First-principles data

rhombohedral YAlO3 (yttrium aluminum oxide) [R-3c, No. 167] | CHGNet 0.3.0 (machine-learned potential) | volume 10 Å³ per atom; vs measured: YAlO3 (P63/mmc): volume 12.34 Å³/atom (diffraction)
tetragonal ordered Ba2Zr0.5Ti0.5SnO6 [I4/mmm, No. 139] | PBEsol | density 6.689 g/cm³ | mean distance to the nearest neighbour 2.201 Å | lattice constant a 5.818 Å | lattice constant c 16.39 Å | mean distance from Ti to its 6 nearest neighbours 1.991 Å | mean distance from Zr to its 6 nearest neighbours 2.099 Å
brookite TiO2, (0 1 0) slab, 9.2 Å film | PBEsol | surface energy 1.0 J/m²; vs measured: TiO2 (brookite, Pbca): mean surface energy 1 J/m² (calorimetry)
SiO2, (100)-oriented slab, about 10 Å thick | PBE | ionization energy 8.5 eV